Formula & Space group & Theory & Remark & Result & measured \\
\hline
cubic CrV & #221 & r2SCAN & - & formation enthalpy 0.03 eV per atom & - \\
ZnTe, doped with 10^17 cm⁻³ P and 10^17.5 cm⁻³ S, grown at 900 °C with anion share 0.1 & - & VASP (PBEsol with hybrid band edges) & - & log10 of the p-type carrier density in 1/cm³ 17.01; decimal logarithm of the compensation charge density in cm⁻³ 14.7; dopant chemical potential relative to saturation -0.730 eV & - \\
H–Si–Si(O)–NH$_{2}$ surface dimer under −0.5% strain & - & VASP (PBE, half hole) & - & Si 2p binding energy shift of the left atom 0.20 eV; Si 2p XPS shift of the right-hand atom 1.03 eV & - \\
tetragonal Bi$_{2}$ClO$_{4}$Y & #123 & HSE06 & - & calculated bandgap energy 2.39 eV & optical gap 2.5 eV (from a Tauc plot that assumes an indirect gap, at an unstated temperature, by diffuse reflectance, on a powder) \\
GaAlSb2 & P-4m2 & the study of doping limits (r²SCAN+rVV10, against HSE06's band edges) & - & p-type doping limit relative to the valence band maximum -0.66 eV; n-type dopability limit below the conduction-band minimum (CBM) -0.27 eV & - \\
hexagonal Br$_{9}$Cs$_{3}$Sc$_{2}$ & #194 & HSE06 & - & calculated minimum direct band gap 4.16 eV & - \\
orthorhombic PtScY$_{2}$ & #62 & a learned potential, on a structure that the potential relaxed and DFT didn't & - & volume after relaxation with a machine-learning interatomic potential instead of DFT 25.37 Å³ per atom; E$_{f}$ (MLIP energy and geometry, not DFT-relaxed) -0.672 eV per atom; ΔE$_{MLIP}$ vs. competing phases (MLIP-relaxed, not DFT-relaxed) 78 meV per atom & - \\
SiMe(tBu)(iPr)(OMe), 240 °C & - & B3LYP-D3(BJ) & - & transition-structure energy on the oxide substrate 0.97 eV; ΔE of reaction on oxide -0.45 eV & - \\
chalcopyrite As$_{2}$SnZn & - & HSE06 & - & calculated minimum direct band gap 0.76 eV & band gap 0.73 eV (chalcopyrite, at Γ) \\
tetragonal EuLaPd$_{6}$ & #123 & r2SCAN & the magnetic order is undecided & net magnetization 0.00 μB per atom & - \\
MoSe$_{2}$ doped to 10^20.7 cm⁻³ with niobium and grown at 1100 °C with the anion chemical potential a fraction 0.6 of the way from the anion-poor to the anion-rich limit & - & VASP (PBEsol with hybrid band edges) & an upper limit & decimal logarithm of the compensation charge density in cm⁻³ 12 & - \\
rhombohedral CrCs$_{3}$MnO$_{8}$ & #160 & r²SCAN+U & - & net magnetization 0.00 μB per atom & - \\